Q: What does HSE06@PBE give for ordered W0.25Mo0.75S2 (#187) (+1.5% [11-20] uniaxial strain, lateral dimensions fixed)?
A: The calculated VBM–CBM gap is 1.26 eV.

Task: estimate the GGA-PBE result for Nb2C (#164).
Answer: density of states N(E) averaged over approximately EF ± 0.2 eV 0.454 states/eV per atom, mean Fermi speed 2.976 10⁵ m/s, unscreened plasma energy in the basal plane 2.910 eV, orientation-averaged ρλ product 22.25 10⁻¹⁶ Ω m², in-plane ρλ product 22.83 10⁻¹⁶ Ω m² and ρ0λ along c 21.16 10⁻¹⁶ Ω m²

Task: estimate the DFT-LDA result for ZnLi3 (#225).
Answer: mean atomic volume 14.8 Å³/atom

Measurements on unstrained TiPbO3 (I4/m) find a volume of 14.65 Å³/atom (293 K, diffraction).
Task: estimate the GGA-PBE result for pre-perovskite TiPbO3 (#87) (uniaxially strained by +1% along [001]).
Answer: mean atomic volume 15.3 Å³/atom

Task: estimate the rev-vdW-DF2 result for Si6C5Ge (#156) (at a pressure of 1.5 GPa).
Answer: density of states N(E) averaged over approximately EF ± 0.4 eV 0.141 states/eV per atom

Q: What does PET-OMat-S (machine-learned potential) give for spinel In2MnO4 (ε_biax = -0.75% in the (001) plane)?
A: The wavenumber of the lowest-lying optical phonon at the Brillouin zone centre (negative if imaginary) is 78.66 1/cm.

Q: What does GGA-PBE give for a two-dimensional crystal of VHfSe2Te2?
A: The density of states N(E) averaged over approximately EF ± 0.2 eV is 0.519 states/eV per atom, the electron spin polarization in an energy window around EF is 70.64 % and the largest local spin magnetic moment μ_spin is 1.397 μB.

Task: estimate the MACE-MPA-0 (machine-learned potential) result for BiGaNi2 (#31).
Answer: shear modulus (VRH average) 26.93 GPa and isotropic Young's modulus in the Voigt–Reuss–Hill (VRH) scheme 73.23 GPa

Task: estimate the GGA-PBE result for AlPtRhFe (#47).
Answer: density of states N(E) averaged over approximately EF ± 0.2 eV 0.750 states/eV per atom, mean Fermi speed 2.980 10⁵ m/s, electron spin polarization in an energy window around EF -67.62 % and largest local spin magnetic moment μ_spin 3.006 μB

As measured, AgCd (Pm-3m) has a volume of 18.46 Å³/atom (diffraction).
Task: estimate the r2SCAN+rVV10 result for AgCd (Pm-3m).
Answer: mean atomic volume 18.4 Å³/atom

Experiment gives unstrained MgTe (P63mc) a volume of 33.00 Å³/atom (diffraction).
Q: What does DFT-LDA give for wurtzite MgTe (P63mc) (+1% biaxial strain in the (0001) plane)?
A: The mean atomic volume is 32.7 Å³/atom.

Experimentally, SnO2 (P42/mnm) has a band gap of 3.5 eV (n-type electrode).
Task: estimate the GGA-PBE result for rutile SnO2 (P42/mnm) (at 4 GPa).
Answer: calculated VBM–CBM gap 0.28 eV

Task: estimate the GGA-PBEsol result for Ti3SrBa2O9 (#35) (ε_biax = -1.2% in the (010) plane).
Answer: calculated Eg^dir 2.003 eV

Task: estimate the GFN1-xTB (tight binding) result for GeSi5 (#44) (+3% [001] uniaxial strain, lateral dimensions fixed).
Answer: strain-induced change in total energy 7.513 meV/atom and axial stress under uniaxial loading (tensile positive) 3.499 GPa

Task: estimate the DFT-LDA result for a sheet of SnBiSbTe4 (+2% uniaxial strain in its plane, at right angles to a shortest lattice vector).
Answer: calculated Eg^dir 0.831 eV

Task: estimate the AM05 result for PtCo4Fe3 (#65) (uniaxially strained by +1.2% along [001]).
Answer: net magnetization 1.90 μ_B/atom

Q: What does RPBE give for Al2CuPt (#123) (remark: doubtful: it includes the strain energy of another functional's geometry)?
A: The enthalpy of formation is -0.55 eV atom⁻¹.

Q: What does PET-OMat-S (machine-learned potential) give for Pb2CGe (R3m) (remark: without LO-TO splitting)?
A: The ω_max(Γ) is 610 1/cm.

Q: What does GGA-PBE give for NaOH (Pbcm) (-0.75% biaxial strain in the (010) plane)?
A: The calculated Eg^dir is 3.536 eV.

Q: What does PET-OMAD-S (machine-learned potential) give for Na3SbAs2I2 (#42) (remark: doubtful: it relaxed to a cell whose proportions differ from the given one's by over 8%)?
A: The wavenumber of the lowest-lying optical phonon at the Brillouin zone centre (negative if imaginary) is -62.67 1/cm.

When unstrained ZnO (zinc blende, F-43m) is measured, the band gap is 3.27 eV.
Task: estimate the GW (G0W0@PBE) result for ZnO (F-43m) (+1.6% uniaxial strain along [111]).
Answer: calculated VBM–CBM gap 1.62 eV

Task: estimate the PET-OMat-S (machine-learned potential) result for Al2FeLa3O9 (#123) (ε_biax = -3.6% in the (001) plane).
Answer: mean atomic volume 10.7 Å³/atom

Experimentally, NbBiBa2O6 (double perovskite, R-3) has a band gap of 2.8 eV (film, 300 K, UV-vis-NIR absorption).
Task: estimate the DFT-LDA result for NbBiBa2O6 (#38).
Answer: calculated VBM–CBM gap 0.84 eV

Experiment gives V2O5 (Pmmn) a band gap of 2.1 eV.
Task: estimate the mBJ result for high-pressure δ-V2O5.
Answer: calculated VBM–CBM gap 1.85 eV